First-principles data

Within DFT-HSE06, vanadium incorporated on the Cu sublattice in chalcopyrite CuGaSe₂ (1 out of 10) is found to have a calculated widest gap near the Fermi level of 0.444 eV, a calculated gap between filled and empty levels of 0.158 eV, a net spin moment of the cell of 4 μB and a largest spin moment on one atom of 2.958 μB. As measured, undoped CuGaSe2 (chalcopyrite, I-42d) has a band gap of 1.65 eV (298 K).
Within HISS, neutral interstitial Li in Li₄NpO₅ (space group No. 87) (30-atom simulation cell) (remark: doubtful) is found to have a calculated widest gap near the Fermi level of 2.621 eV.
Within DSH, BeCN₂ (space group No. 119) is found to have a calculated widest gap near the Fermi level of 6.416 eV and a calculated gap between filled and empty levels of 6.416 eV.
Within DFT-HSE06, LiScSi₂O₆ (space group No. 15) is found to have a calculated widest gap near the Fermi level of 7.107 eV and a calculated gap between filled and empty levels of 7.107 eV.
Sn incorporated on the Bi sublattice in BiTlF₆ (space group No. 148) (1 out of 4) was studied in DFT-HSE06, where its calculated widest gap near the Fermi level equals 3.012 eV, its calculated gap between filled and empty levels equals 0.000 eV, its net spin moment of the cell equals 0.996 μB and its largest spin moment on one atom equals 0.153 μB.
A neutral O vacancy (next to 1 Ni and 2 Ti) in NiTi₂O₅ (space group No. 63) (48-atom simulation cell) was studied in DFT-HSE06 (remark: doubtful), where its calculated widest gap near the Fermi level equals 1.077 eV, its calculated gap between filled and empty levels equals 0.486 eV, its net spin moment of the cell equals 10 μB and its largest spin moment on one atom equals 1.717 μB.
Within r2SCAN0, Ga₆Al₂NP₇ (space group No. 8) is found to have a calculated widest gap near the Fermi level of 1.310 eV and a calculated gap between filled and empty levels of 1.310 eV.
Ti incorporated on the Bi sublattice (site 2 of 3) in Bi₃InSe₆ (space group No. 8) (1 out of 9) was studied in r2SCAN0 (remark: doubtful), where its calculated widest gap near the Fermi level equals 1.799 eV. When Bi1.5In0.5Se3 (alloy, R-3m) is measured, the band gap is 0.6 eV (film, optical).